{"compound": "ZrNBr (zirconium nitride bromide)", "system": "2D sheet, biaxially strained in plane by +2%", "method": "PBEsol", "electron affinity [eV]": 4.88}
{"compound": "YPt2InP", "space_group": "P4/nmm", "method": "LAK", "density of states within about 0.2 eV of the Fermi level [states/eV per atom]": 0.593}
{"compound": "body-centered cubic molybdenum", "method": "PBE", "bulk modulus [GPa]": 259, "lab value": "bulk modulus 272.5 GPa (298 K, isothermal)"}
{"compound": "Nb3AsP2", "space_group": "Cm", "system": "ordered, space group Cm, 25% unlike pairs", "method": "PBE", "energy of formation [eV/atom]": -0.90}
{"compound": "TiNiCuAl", "space_group": "P4mm", "system": "+2.4% biaxial strain in (001), no Poisson relaxation", "method": "PBEsol", "density of states within about 0.2 eV of the Fermi level [states/eV per atom]": 0.848, "mean Fermi velocity [10⁵ m/s]": 3.366, "spin polarisation near the Fermi level [%]": 8.54, "largest spin moment on one atom [μB]": 0.175, "energy relative to the unstrained cell [meV/atom]": 13.48, "mean in-plane stress, positive in tension [GPa]": 6.689}
{"compound": "hexagonal-diamond germanium", "system": "at 1.5 GPa", "method": "Tersoff (force field)", "remark": "without LO-TO splitting", "top optical phonon [cm-1]": 338, "lab value": "Ge (4-layer polytype, P63/mmc) at ambient pressure: highest zone-centre phonon 299 cm⁻¹ (powder, Raman)"}
{"compound": "L11 PtCu", "space_group": "R-3m", "method": "LDA", "remark": "doubtful", "density of states within about 0.2 eV of the Fermi level [states/eV per atom]": 0.420}
{"compound": "Sn2SeS3", "system": "sheet, +3% biaxial strain in its plane", "method": "PET-OMat-S (machine-learned potential)", "lowest optical phonon at the zone centre (negative if imaginary) [cm⁻¹]": 63.87}
{"compound": "Li2FeO2", "space_group": "P-3m1", "system": "on the lattice of Li2MnO2", "method": "revTPSS", "calculated band gap [eV]": 0.00}
{"compound": "C (carbon)", "system": "2D sheet, uniaxial ΔL/L_0 = +1% along the in-plane direction orthogonal to a shortest lattice vector", "method": "PW91", "remark": "doubtful: the k-mesh, or the interpolation on it, may be too coarse; without LO-TO splitting", "top optical phonon [cm-1]": 1587}
{"compound": "wurtzite aluminium antimonide", "method": "GW (G0W0@PBE)", "calculated smallest direct gap [eV]": 1.680, "lab value": "AlSb (cubic): smallest direct gap 2.3 eV (4.2 K, at the Γ point)"}
{"compound": "ordered Hf0.5Zr0.5O2", "space_group": "Cmmm", "method": "PBEsol", "energy relative to the Pmmn structure [meV/atom]": 30.29}
{"compound": "Ni (nickel)", "space_group": "Fm-3m", "method": "LDA", "elastic constant C12 [GPa]": 208.9, "elastic constant C44 [GPa]": 159.6, "largest spin moment on one atom [μB]": 0.643, "lab value": "C12 154.9 GPa (fcc, 298 K), C44 123.5 GPa (single crystal, 298 K), ordered moment 0.6 μB (for Ni, reduced to saturation at 0 K)"}
{"compound": "HfTa2C3", "space_group": "P-3m1", "system": "(0001)-plane biaxial strain: -1.2%", "method": "PBE", "strain normal to the (0001) plane [%]": 0.824}
{"compound": "ZrSnTe4", "space_group": "P-3m1", "system": "+1% biaxial strain in the (0001) plane", "method": "rVV10", "density of states within about 0.2 eV of the Fermi level [states/eV per atom]": 0.388}
{"compound": "Mg3NiC4", "space_group": "Immm", "method": "PBEsol", "density of states within about 0.2 eV of the Fermi level [states/eV per atom]": 0.334}
{"compound": "ordered LiGaS0.5Se1.5", "space_group": "P3m1", "method": "r²SCAN+D4", "volume [Å³/atom]": 20.0}
{"compound": "BaRu2P2", "space_group": "I4/mmm", "method": "PBE", "density [g/cm³]": 6.646, "mean distance to the nearest neighbour [Å]": 2.551, "lattice constant a [Å]": 4.056, "lattice constant c [Å]": 12.19, "mean distance from the Ba site to its 16 nearest neighbours [Å]": 3.552}
{"compound": "CrTaN2", "space_group": "Cm", "system": "cell parameters taken from CrMoN2", "method": "PBEsol", "density of states within about 0.2 eV of the Fermi level [states/eV per atom]": 0.483, "mean Fermi velocity [10⁵ m/s]": 4.192, "spin polarisation near the Fermi level [%]": 12.72, "largest spin moment on one atom [μB]": 0.362}
{"compound": "Sb3As", "space_group": "R-3m", "system": "+1.5% biaxial strain in the (0001) plane", "method": "PBE", "calculated band gap [eV]": 0.00}
{"compound": "GeSiN2O", "space_group": "Cm", "system": "-1.5% uniaxial strain along [010]", "method": "PET-OMAD-S+D3(BJ) (machine-learned potential)", "energy relative to the unstrained cell [meV/atom]": 1.861, "uniaxial stress, positive in tension [GPa]": -3.078}
{"compound": "Er2CuAl3", "space_group": "R-3m", "method": "LDA", "volume [Å³/atom]": 17.9}
{"compound": "thortveitite-type cadmium pyrovanadate", "system": "(001)-plane biaxial strain: -2.4%", "method": "r²SCAN", "lattice constant a [Å]": 6.890, "lattice constant b [Å]": 8.846, "lattice constant c [Å]": 5.131, "density [g/cm³]": 4.760, "mean distance to the nearest neighbour [Å]": 1.806, "shortest distance from O to its first shell of neighbours [Å]": 1.704, "lab value": "Cd2V2O7 (C2/m): a = 7.088, b = 9.091, c = 4.963 Å (on the paper's own axes)"}
{"compound": "B2 NbRu", "space_group": "Pm-3m", "method": "TPSS", "calculated band gap [eV]": 0.00}